DFT results

formula	symmetry	system	theory	mean atomic volume [Å3/atom]	measured
BaSrTiSe4	P21/m	-	PBEsol	29.1	-
trigonal RuTiBaO6	P-31m, No. 162	under 3 GPa	r2SCAN	14.1	-
monoclinic VCsSe2	C2/c, No. 15	FM	PBEsol	31.8	-
hexagonal ordered Ga0.5Al0.5Te	P-6m2, No. 187	-	LDA	29.1	-
tetragonal Sn4CdS5	I4/mmm, No. 139	-	PET-MAD-S 1.6 (machine-learned potential)	24.8	-
orthorhombic Bi2PtCs2	Cmcm, No. 63	-	PBEsol	39.6	-
MnP-type SnPd	-	-	r2SCAN	19.5	volume = 18.74 Å³/atom (diffraction)
EuRhGe3	I4mm	-	PBEsol	19.0	-
rhombohedral Ni5Ti2	R-3m, No. 166	-	EAM (force field)	13.1	-
tetragonal AlAuAg2	P4/mmm, No. 123	-	PBEsol	16.3	-
trigonal Be7MgS5Se3	P3m1, No. 156	-	r2SCAN	16.4	-
GaAl3As2P2	Pm	-4.5% uniaxial strain along [010]	r2SCAN	21.0	-